Calculated properties

| formula | space group | case | functional | remark | result | lab value |
|---|---|---|---|---|---|---|
| Li3AgCl3Br | No. 107 | ε_[110] = +1%, uniaxial | DFT-PBE | without LO-TO splitting | highest-frequency Γ mode without LO–TO splitting 284 cm^-1 | - |
| TiMo | No. 65 | - | optB88-vdW | - | V/N 15.8 Å³/atom | - |
| Bi2OSe2 | - | ultrathin sheet | DFT-PBE | - | cell length a 4.051 Å; mean distance to the closest neighbouring atom 2.608 Å; vertical height h between the lowest and highest atoms 12.24 Å | - |
| Si2CGe | No. 8 | ε_biax = +2.4% in the (010) plane | DFT-PBEsol | - | V/N 15.2 Å³/atom | - |
| ordered Ta0.2Nb0.8C | No. 12 | ε_[010] = -1.5%, uniaxial | DFT-PBEsol | - | V/N 10.9 Å³/atom | - |
| Cs3ZnCl5 | No. 140 | uniaxial [100] strain of +1.5%, laterally clamped | HSE06@PBE | - | theoretical VBM–CBM gap 5.83 eV | - |
| PbMgFeH6 | No. 216 | - | SevenNet-0 (machine-learned potential) | without LO-TO splitting | highest-frequency Γ mode without LO–TO splitting 1902 cm^-1 | - |
| Ni3Fe | No. 166 | - | DFT-r2SCAN | - | magnetic moment per atom 1.26 Bohr magnetons per atom | Ni3Fe (Pm-3m): saturation moment per atom 1.183 μB (magnetic induction) |
| LiAg2In | No. 225 | at the lattice parameters of LiAg2Ge | DFT-PBEsol | - | bulk modulus 123 GPa | - |
| PdAg3Cu2Sn2 | No. 6 | - | PET-OMat-S (machine-learned potential) | without LO-TO splitting | highest-frequency Γ mode without LO–TO splitting 173 cm^-1 | - |
| LuPd2 | No. 139 | - | PET-OMat-S (machine-learned potential) | without LO-TO splitting | highest-frequency Γ mode without LO–TO splitting 145 cm^-1 | - |
| ordered Cd0.75Zn0.25S | No. 215 | - | DFT (LDA) | doubtful | static dielectric constant κ 9.6 | - |